Ta-Mn-Cu compound TaMnCu$_{6}$ (P4/mmm, #123); PBEsol (remark: without LO-TO splitting); highest Γ-point phonon frequency 275 cm-1
Lu-Ni-Ga-Al compound LuNi$_{4}$Ga$_{2}$Al (R$\bar{3}$m, #166), (10$\bar{1}$0) biaxial strain, ε = +1%; SG4; electronic DOS in a window of about ±0.2 eV centered on the Fermi energy 0.483 states/eV per atom
palladium; PBEsol; V/N 14.6 Å3/atom; vs experiment: volume = 14.71 Å³/atom (diffraction)
Mo$_{3}$VSe$_{4}$Te$_{4}$ (Pm, #6), -1.5% uniaxial strain parallel to [010]; r2SCAN+rVV10; electronic DOS in a window of about ±0.4 eV centered on the Fermi energy 0.373 states/eV per atom; elastic strain energy 2.345 meV per atom; axial stress under uniaxial loading (tensile positive) -1.991 GPa
Pb$_{6}$SiO$_{8}$ (F$\bar{4}$3m, #216); HSE06; V/N 20.3 Å3/atom
iron disilicide (Cmce, #64), (100) biaxial strain, ε = -3%; PBEsol0; theoretical E$_{g}$ 2.34 eV; vs experiment: unstrained FeSi2 (β, orthorhombic, Cmce): band gap = 0.87 eV (298 K, direct)
InGaTe2 (P3m1); r2SCAN+D3(BJ) (remark: doubtful); electron effective mass 0.10 m₀
VSi (vanadium silicide) (P2$_{1}$3, #198); r2SCAN; a-axis lattice constant 4.711 Å; volumetric mass density 5.020 g/cm³; mean nearest-neighbour (NN) spacing 2.376 Å
Pt-Ni compound PtNi$_{7}$ (P$\bar{6}$m2, #187), +0.5% uniaxial strain parallel to [11$\bar{2}$0]; r2SCAN; electronic DOS in a window of about ±0.2 eV centered on the Fermi energy 1.499 states/eV per atom; spin polarization around the Fermi energy -79.83 %; largest on-site spin moment 0.771 μB
hexagonal diamond Si (P63/mmc), -1.2% biaxial strain in the (11-20) plane; PET-OMat-S (machine-learned potential); V/N 20.1 Å3/atom; vs experiment: unstrained Si (Fd-3m): volume = 20.02 Å³/atom (298 K, diffraction)
Na$_{4}$TaNb$_{3}$N$_{8}$ (sodium tantalum niobium nitride) (P$\bar{4}$, #81); r2SCAN; V/N 15.6 Å3/atom
La4Ni3PtO10 (P-1); PET-OMat-S (machine-learned potential); K$_{0}$ 125 GPa